Fr$_2$PbCl$_4$ (space group I4/mmm)
functional: HSE06
computed minimum direct energy gap: 3.451 eV

NH$_4$At (space group Imm2), -1% biaxial strain parallel to (001)
functional: HSE06
computed minimum direct energy gap: 3.910 eV

TlSb$_2$O$_4$Br (space group P4/mmm)
functional: HSE06
computed minimum direct energy gap: 2.588 eV
optical transition energy (median): 6.704 eV

Li2RbSbBr6 (space group #148)
functional: SCAN
computed minimum direct energy gap: 3.257 eV

half-Heusler TiPtGe, pressurized to 5 GPa
functional: SCAN
computed minimum direct energy gap: 2.119 eV

MgPbGeO$_4$ (space group Pmc2$_1$), lattice fixed to that of CdPbGeO$_4$
functional: HSE06
computed minimum direct energy gap: 0.910 eV

YMoN$_3$ (space group Ama2)
functional: HSE06
computed minimum direct energy gap: 2.332 eV

CsYSnCl$_6$ (space group P312), (0001) in-plane biaxial strain of -2.25%, no out-of-plane cell relaxation
functional: HSE06
computed minimum direct energy gap: 4.896 eV

ordered Mg$_{0.875}$Cd$_{0.125}$O (space group Pmmm), lattice fixed to that of Mg$_7$ZnO$_8$
functional: DD-r2SCANH
computed minimum direct energy gap: 7.345 eV

AlBN$_2$ (space group R3m), +1.6% uniaxial strain parallel to [0001]
functional: M11
computed minimum direct energy gap: 10.66 eV

Rb$_2$CuAgZn$_2$Se$_4$ (space group C2/m)
functional: DD-r2SCANH
computed minimum direct energy gap: 3.362 eV

CsNO2 (space group Cm)
functional: PBEsol
computed minimum direct energy gap: 2.696 eV

LaAuSe$_2$ (space group C2/m), -1% biaxial strain parallel to (001)
functional: HSE06
computed minimum direct energy gap: 1.957 eV

NaBiHf$_2$O$_6$ (space group Imm2)
functional: sX-LDA
computed minimum direct energy gap: 4.276 eV

ilmenite-type ZnTiO3 (space group R-3), +1.2% biaxial strain in the (0001) plane
functional: HISS
computed minimum direct energy gap: 5.531 eV
lab value: unstrained ZnTiO3 (R-3): band gap 3.1 eV

cubic perovskite BZO, +2% uniaxial strain parallel to [001]
functional: HSE06
computed minimum direct energy gap: 4.857 eV
lab value: unstrained BaZrO3 (cubic perovskite, Pm-3m): smallest direct gap 4.89 eV (UV-visible transmittance)

CuAlS$_2$ (copper aluminum sulfide) (space group P6$_3$/mmc), -1.2% uniaxial strain parallel to [11$\bar{2}$0]
functional: HSE06
computed minimum direct energy gap: 2.694 eV
lab value: unstrained CuAlS2 (chalcopyrite, I-42d): band gap 3.5 eV

BeZnSi$_2$Sb$_4$ (space group I$\bar{4}$)
functional: r2SCAN+SOC
computed minimum direct energy gap: 0.929 eV

Ba$_2$CdB$_2$O$_6$ (space group C2/m), +3% uniaxial strain parallel to [010]
functional: r2SCAN+rVV10
computed minimum direct energy gap: 4.030 eV

Pb2Cd2S3Te (space group Pm), +1.5% uniaxial strain along [010]
functional: PBEsol
computed minimum direct energy gap: 1.322 eV

NaBiSTe (space group R3m)
functional: GLLB-SC
computed minimum direct energy gap: 2.662 eV

zinc-blende magnesium selenide (space group F$\bar{4}$3m)
functional: HSE06
computed minimum direct energy gap: 3.647 eV
lab value: band gap 4.05 eV (zinc blende, 300 K)

WAlO$_4$ (space group C2/m), -1% biaxial strain parallel to (010)
functional: DD-r2SCANH
computed minimum direct energy gap: 2.922 eV

SrSb$_2$SnO$_6$ (space group R3), +1.5% uniaxial strain parallel to [0001]
functional: HSE12
computed minimum direct energy gap: 4.633 eV